Simulation summary

CaAl2Po4 (I422); r2SCAN; atomic volume: 34.7 Å³ per atom
RuIr2AgCu4 (R-3m); SevenNet-0 (machine-learned potential); atomic volume: 13.5 Å³ per atom
Tl2BiO5 (C2/c); PBEsol; atomic volume: 15.2 Å³ per atom
ordered Mg0.5Zn0.5VO3 (Amm2), parallel spin alignment; GAM; atomic volume: 14.5 Å³ per atom
C2Cl4N3P (Cmcm), +0.75% (010) biaxial strain; PET-OMat-S+D3(BJ) (machine-learned potential); atomic volume: 19.8 Å³ per atom
cubic cobalt monoxide (Fm-3m), +0.8% (110) biaxial strain; SOGGA (remark: not the ground state); atomic volume: 8.9 Å³ per atom; vs experimental value: unstrained CoO (Fm-3m): volume 9.71 Å³/atom (diffraction)
KPdF3 (Pm-3m); r2SCAN; atomic volume: 15.2 Å³ per atom
As3TeS2 (P-3m1); r²SCAN+D3(BJ); atomic volume: 22.8 Å³ per atom
Ca2SnPbAsP (P4mm), +2% biaxial strain in the (001) plane; HISS; atomic volume: 28.1 Å³ per atom
Ag5Cu3 (Amm2), +0.8% uniaxial strain along [010]; r2SCAN; atomic volume: 15.2 Å³ per atom
Ta4NbV3Fe4 (P2/m); vdW-DF2; atomic volume: 15.1 Å³ per atom
MoZnO2 (R-3m); r2SCAN; atomic volume: 11.7 Å³ per atom